DFT results

Crystal, Symmetry, Method, Result, lab value
Fe2Pd6Zn intermetallic, Fmmm, r2SCAN, maximum integrated spin magnetization within an atomic sphere 3.47 Bohr magnetons, -
NbCo5Al4 intermetallic, P4/mmm, r2SCAN, maximum integrated spin magnetization within an atomic sphere 1.20 Bohr magnetons, -
Bi2MnSe4, Fd-3m, r2SCAN+rVV10, maximum integrated spin magnetization within an atomic sphere 4.26 Bohr magnetons, "Bi2MnSe4 (C2/m): ordered moment = 3.45 μB (single crystal, for Mn, 4.2 K, single-crystal neutron diffraction)"
CsGdS2, P63/mmc, r2SCAN+rVV10, maximum integrated spin magnetization within an atomic sphere 6.97 Bohr magnetons; relative energy of the lowest-lying non-altermagnetic spin structure (lowest altermagnet taken as zero) -2.1 meV per magnetic atom, -
CuTi2O5 (copper titanium oxide), C2/c, r2SCAN+U, maximum integrated spin magnetization within an atomic sphere 0.71 Bohr magnetons; average spin splitting within 1 eV below the valence band maximum 0.052 eV; mean spin splitting ⟨ΔEs⟩ of the empty bands (lowest 1 eV) 0.031 eV; relative energy of the lowest-lying non-altermagnetic spin structure (lowest altermagnet taken as zero) 0.0 meV per magnetic atom, -
Na7US6 (sodium uranium sulfide), R3, r2SCAN, maximum integrated spin magnetization within an atomic sphere 1.21 Bohr magnetons, -
HfGeVO6, P4_2nm, r2SCAN+U, maximum integrated spin magnetization within an atomic sphere 0.81 Bohr magnetons; average spin splitting within 1 eV below the valence band maximum 0.013 eV; mean spin splitting ⟨ΔEs⟩ of the empty bands (lowest 1 eV) 0.028 eV; relative energy of the lowest-lying non-altermagnetic spin structure (lowest altermagnet taken as zero) 0.5 meV per magnetic atom, -
Y3Co2Al5, P4/mbm, r2SCAN, maximum integrated spin magnetization within an atomic sphere 0.67 Bohr magnetons; average spin splitting within 1 eV below the valence band maximum 0.027 eV; mean spin splitting ⟨ΔEs⟩ of the empty bands (lowest 1 eV) 0.028 eV, -
B19 PdTi, Pmma, r2SCAN, maximum integrated spin magnetization within an atomic sphere 0.70 Bohr magnetons, -
Mn2Fe intermetallic, Cm, r2SCAN, maximum integrated spin magnetization within an atomic sphere 3.41 Bohr magnetons, -
Ca9Fe2N8 (calcium iron nitride), C2/m, r2SCAN, maximum integrated spin magnetization within an atomic sphere 1.60 Bohr magnetons, -
Sr2Co2GaC (strontium cobalt gallium carbide), Immm, r2SCAN, maximum integrated spin magnetization within an atomic sphere 1.12 Bohr magnetons, -
CaBiPuO6 (calcium bismuth plutonium oxide), P-31c, r2SCAN+U, maximum integrated spin magnetization within an atomic sphere 1.28 Bohr magnetons, -
BaTiF5 (barium titanium fluoride), C2/c, r2SCAN+U, maximum integrated spin magnetization within an atomic sphere 0.70 Bohr magnetons; average spin splitting within 1 eV below the valence band maximum 0.002 eV; mean spin splitting ⟨ΔEs⟩ of the empty bands (lowest 1 eV) 0.018 eV; relative energy of the lowest-lying non-altermagnetic spin structure (lowest altermagnet taken as zero) 0.0 meV per magnetic atom, -
V2Pd9In intermetallic, P4/mmm, r2SCAN, maximum integrated spin magnetization within an atomic sphere 1.67 Bohr magnetons, -
CrNb4S8 (chromium niobium sulfide), P6_3/mmc, r2SCAN, maximum integrated spin magnetization within an atomic sphere 2.69 Bohr magnetons; relative energy of the lowest-lying non-altermagnetic spin structure (lowest altermagnet taken as zero) -92 meV per magnetic atom, "ordered moment = 1.5 μB (for Cr, 4.2 K)"